Computed values

According to LDA, Ge2STe (Cm) has a calculated smallest direct gap of 0.462 eV.
At the SCAN0 level, AgInSe4Zn2 (I-42m, tetragonal) shows a calculated smallest direct gap of 2.426 eV.
At the HSE06 level, ordered Si0.5Ge0.5 (P-6m2, hexagonal) (at a pressure of 1.5 GPa) shows a calculated smallest direct gap of 1.221 eV.
According to HSE06, CsKRb2S2 (P-4m2, tetragonal) has a calculated smallest direct gap of 2.926 eV.
At the LDA level, Br2CdClCs (P21/m, monoclinic) shows a calculated smallest direct gap of 2.849 eV.
According to HSE06, BLiMgO3 (P-1, triclinic) (lattice parameters set to LiCdBO3 values) has a calculated smallest direct gap of 6.041 eV.
According to GW (G₀W₀@r²SCAN), CdHg3Se8Zn4 (P3m1, trigonal) (lattice parameters set to CdHg3Zn4S8 values) has a calculated smallest direct gap of 0.795 eV.
At the PBEsol level, KNa2ZnH5 (Immm) (-1% biaxial strain in the (001) plane) shows a calculated smallest direct gap of 1.662 eV.
At the LDA level, LiO2Sc (I41/amd, tetragonal) (lattice parameters set to LiAlO2 values) shows a calculated smallest direct gap of 3.672 eV.
According to DD-RSH-CAM, GeInNaO4 (I-4, tetragonal) has a calculated smallest direct gap of 6.538 eV.
According to HSE06+D3, F5V (P4/n, tetragonal) (at a pressure of 3 GPa) has a calculated smallest direct gap of 5.388 eV.
As measured, unstrained O2Si (P42/mnm) has an optical gap of 8.75 eV (single crystal, 290 K, optical absorption threshold). At the HSE06 level, β-cristobalite O2Si (I-42d, tetragonal) (under biaxial strain of +1.6% in the (001) plane) shows a calculated smallest direct gap of 7.484 eV, an energy relative to the unstrained cell of 0.735 meV/atom and a mean in-plane stress, positive in tension of 0.889 GPa.
At the TM level, BiGaMg (F-43m, cubic) shows a calculated smallest direct gap of 0.278 eV.
According to r2SCAN, Ag3VTe4 (P-43m) (+2% biaxial strain in the (110) plane) has a calculated smallest direct gap of 0.723 eV.
According to MN15, Bi2Mg2Sr (I4/mmm, tetragonal) has a calculated smallest direct gap of 1.195 eV and a median energy of the optical transitions of 3.568 eV.
In experiments on BiO4Ta (P-1), the band gap is 3.06 eV (powder, UV-vis diffuse reflectance). According to evGW@r²SCAN, BiO4Ta (I41/a, tetragonal) has a calculated smallest direct gap of 5.155 eV.